{"compound": "FeSi-type MnSi", "measured": "volume 11.82 Å³/atom (diffraction)", "method": "rVV10", "volume per atom [Å³ per atom]": 12}
{"compound": "Sc5Sn3", "space_group": "P63/mcm, hexagonal", "measured": "volume 22.85 Å³/atom (diffraction)", "method": "vdW-DF-cx", "volume per atom [Å³ per atom]": 23}
{"compound": "KFeO2", "space_group": "Pbca", "measured": "volume 15.55 Å³/atom (diffraction)", "method": "DFT-r2SCAN", "volume per atom [Å³ per atom]": 15}
{"compound": "tetragonal TlSe", "measured": "volume 28.02 Å³/atom (diffraction)", "method": "rev-vdW-DF2", "volume per atom [Å³ per atom]": 29}